DFT results

Crystal, Space group, experiment, Theory, V/N [Å³ per atom]
Tl8Po3, C2/m, -, r²SCAN+rVV10, 32.3
Mg2Ag4ZnGa2, C2/m, -, r2SCAN meta-GGA, 17.2
orthorhombic K2HI, "Pnma, orthorhombic", -, r²SCAN+rVV10, 32.1
triclinic KAg2CuCl6, "P1, triclinic", -, r²SCAN+rVV10, 24.1
Li2HfTiRh2Sn2, P-4m2, -, r2SCAN meta-GGA, 15.9
triclinic C11H21AlO6, "P-1, triclinic", -, r²SCAN+rVV10, 9.1
orthorhombic Nb5In, "Cmmm, orthorhombic", -, r2SCAN meta-GGA, 18.5
PaGeO4Cl, C2/m, -, r2SCAN meta-GGA, 16.1
tetragonal Sr2MgGa7, "P-4m2, tetragonal", -, r2SCAN meta-GGA, 21.4
monoclinic LiRhP2O7, "P2_1, monoclinic", -, r2SCAN meta-GGA, 11.7
Zr5Sb3O, P63/mcm, -, r2SCAN meta-GGA, 19.6
orthorhombic SrLaAuTe2S, "Cmcm, orthorhombic", -, r²SCAN+rVV10, 28.9
monoclinic Rb3TlCe2Se6, "C2/m, monoclinic", -, r²SCAN+rVV10, 32.6
monoclinic Ca2RuP4, "P2_1/c, monoclinic", -, r2SCAN meta-GGA, 19.3
rhombohedral Ba2RhPtGa6, "R-3m, rhombohedral", -, r2SCAN meta-GGA, 22.2
tetragonal TiRhPdAl, "I-4m2, tetragonal", -, r2SCAN meta-GGA, 14.4
orthorhombic BaCu5Si2, "Immm, orthorhombic", -, r2SCAN meta-GGA, 17.3
monoclinic AuInP2, "C2/m, monoclinic", -, r2SCAN meta-GGA, 20.6
orthorhombic C2H2F3NO, "P2_12_12_1, orthorhombic", "volume 11.06 Å³/atom (143 K, diffraction)", r²SCAN+rVV10, 10.1
Sr2Pd4BiSb3, P-4m2, -, r2SCAN meta-GGA, 23.9
monoclinic TaWAl2, "Pm, monoclinic", -, r2SCAN meta-GGA, 15.8
orthorhombic ZrPdPt4, "Cmcm, orthorhombic", -, r2SCAN meta-GGA, 15.9
monoclinic Rb2KUS4, "P2/m, monoclinic", -, r²SCAN+rVV10, 29.7
tetragonal FePt2, "I4/mmm, tetragonal", -, r2SCAN meta-GGA, 14.4